First-principles data

Within r2SCAN meta-GGA, KYSn2O6 [P4/mmm] is found to have an average volume per atom of 13 Å³/atom.

CaReH9 [P6_3/mmc] was studied in HSE06@PBE, where its computed energy gap equals 4.5 eV.

Within PBE+U, CsCoHfF7 [Cmcm] is found to have a cell parameter a of 6.542 angstrom, a b-axis lattice constant of 11.28 angstrom and a c-axis lattice parameter of 8.394 angstrom.

Within DFT (PBEsol), PtPb2 [P31m] is found to have an average volume per atom of 25 Å³/atom.

As measured, Ta2O5 (phase not stated) has a static permittivity of 26 (approximate). Within DFT-LDA, tantalum(V) oxide [Cmmm] (relaxed from P2/m) (remark: doubtful) is found to have a static ε_r of 103.

Within r2SCAN+rVV10, W3MoSe8 [P-6m2] is found to have a directional harmonic mean hole mass ⟨1/m_h*⟩⁻¹ of 0.895 mₑ.

YScAlN3 [Pmmm] was studied in DFT (PBE), where its average volume per atom equals 12 Å³/atom.

Ga5AlN6 [P31m] ((0001)-plane biaxial strain: +1.5%) was studied in DFT (PBE), where its lowest optical-branch frequency at the BZ center (negative for an imaginary mode) equals 145.3 cm⁻¹, its mean clamped-ion dielectric constant equals 5.817 and its mean long-wavelength refractive index equals 2.412.

Ru2NiAgAl4 [R-3m] was studied in DFT (PBE), where its average volume per atom equals 14 Å³/atom.

Within PBE+D3(BJ), SnReS4 [P-6m2] (uniaxial strain ∥ [1-100]: +1.5%) is found to have an average strain perpendicular to the loading direction of -0.503 %.

Ga2InP3 [P3m1] ((0001)-plane biaxial strain: -2.25%) was studied in r2SCAN meta-GGA, where its directional harmonic mean hole mass ⟨1/m_h*⟩⁻¹ equals 0.258 mₑ.

Mo3Fe2CoC [Fd-3m] was studied in DFT (PBE), where its magnetic moment equals 0.0 Bohr magnetons per atom.

Within DFT (PBEsol), InAl3N4 [P3m1] (at p = 6 GPa) is found to have an effective mass of electrons of 0.28 mₑ.

Experimentally, unstrained PbSnF4 (fluorite, Fm-3m) has a band gap of 3.5 eV (quenched to room temperature). lead tetrafluorostannate [C222_1] ((010)-plane biaxial strain: -2%) was studied in HSE06@PBE, where its computed energy gap equals 4.1 eV.

In the lab, CoPd (alloy, Fm-3m) at ambient pressure shows a saturation moment per atom of 1.165 μB (magnetic induction). CoPd [R-3m] (at p = 6 GPa) was studied in DFT-LDA, where its magnetic moment equals 1.1 Bohr magnetons per atom.

Within DFT (PBEsol), MnNiP [P-62m] ((11-20)-plane biaxial strain: +1.6%) is found to have a strain perpendicular to the (11-20) plane of -1.390 %.